PbCl2-type EuCl₂ | PBEsol | largest spin moment on one atom: 6.881 μB
EuPtGe₃ [I4mm] | r2SCAN | largest spin moment on one atom: 6.464 μB
Ba₂NiF₆, film, in (0001) orientation,, about 9 Å thick, orientation given in the ordered crystal's axes, with lead in place of the outermost barium | PBEsol | largest spin moment on one atom: 1.657 μB
Cs₂MnCl₆ [Fm3̄m] | r2SCAN | largest spin moment on one atom: 3.010 μB
Sr₃FeN₃ [P6₃/m] | HSEsol | largest spin moment on one atom: 2.033 μB
BaTiO₃ [C222₁], Mo_Ti (site 1 of 2), substituted fraction x = 1/6 | r2SCAN (remark: doubtful) | largest spin moment on one atom: 1.066 μB
AgSnCrSe₃ [Cmcm] | HSE06 | largest spin moment on one atom: 3.139 μB
ZrNbFe₃Co [R3m] | r2SCAN (remark: not the ground state; doubtful) | largest spin moment on one atom: 2.131 μB
Eu₂H₃Cl [P3̄m1] | PBEsol | largest spin moment on one atom: 6.638 μB
Ba₂Lu₂O₅ [P4/mmm], Cl_O (6-fold site), substituted fraction x = 1/20 | DD-PBE0 | largest spin moment on one atom: 0.040 μB
HfMnO₄ [P2/c], (010) slab, 5.1 Å thick layer | HSE06 (remark: not the ground state) | largest spin moment on one atom: 2.590 μB
CeCuOTe [P4/nmm], (100) surface, 8.1 Å film | TASK | largest spin moment on one atom: 0.988 μB
TlGeVCl6 [P312] | N12 | largest spin moment on one atom: 1.910 μB
CrSb₃Se₈ [R3̄m] | HSE06 | largest spin moment on one atom: 3.009 μB
Ti₂OF₅ [Imm2], vanadium on the Ti site, substituted fraction x = 1/8 | PBEsol (remark: doubtful: two programs disagree under PBEsol) | largest spin moment on one atom: 1.573 μB
BaLaVO₄ [Cmcm] | HSEsol | largest spin moment on one atom: 1.577 μB
NaCrSi2O6 [C2/c] | r2SCAN+rVV10 | largest spin moment on one atom: 2.549 μB [observed: ordered moment 2.3 μB (for Cr)]
Ta₂VO₆ [C2/m], Cl_O (next to 1 Ta), substituted fraction x = 1/24 | r2SCAN | largest spin moment on one atom: 2.352 μB
Na₂UI₆ [R3̄], nanosheet, 1L | HSE06+D3(BJ) | largest spin moment on one atom: 2.053 μB
Mg₃MnN₃ [P3̄] | PBEsol+SOC | largest spin moment on one atom: 1.656 μB | largest orbital moment on one atom, in size: 0.000 μB
Ba₂CaRuO₆ [Fm3̄m], (110) slab, 5.9 Å thick layer | HSE06 (remark: not the ground state) | largest spin moment on one atom: 1.087 μB
ZrVN2 [I41/amd] | HSE06 (remark: not the ground state) | largest spin moment on one atom: 2.150 μB
Ti4CrAlN2 [P-6m2] | HSE12s | largest spin moment on one atom: 3.558 μB
BaH₂SiP₄O₁₄ [P1̄], N_O (site 5 of 7), 7.14% N-doped | PBE0 (remark: doubtful: the result may have an error that comes from the set-up or the analysis) | largest spin moment on one atom: 0.245 μB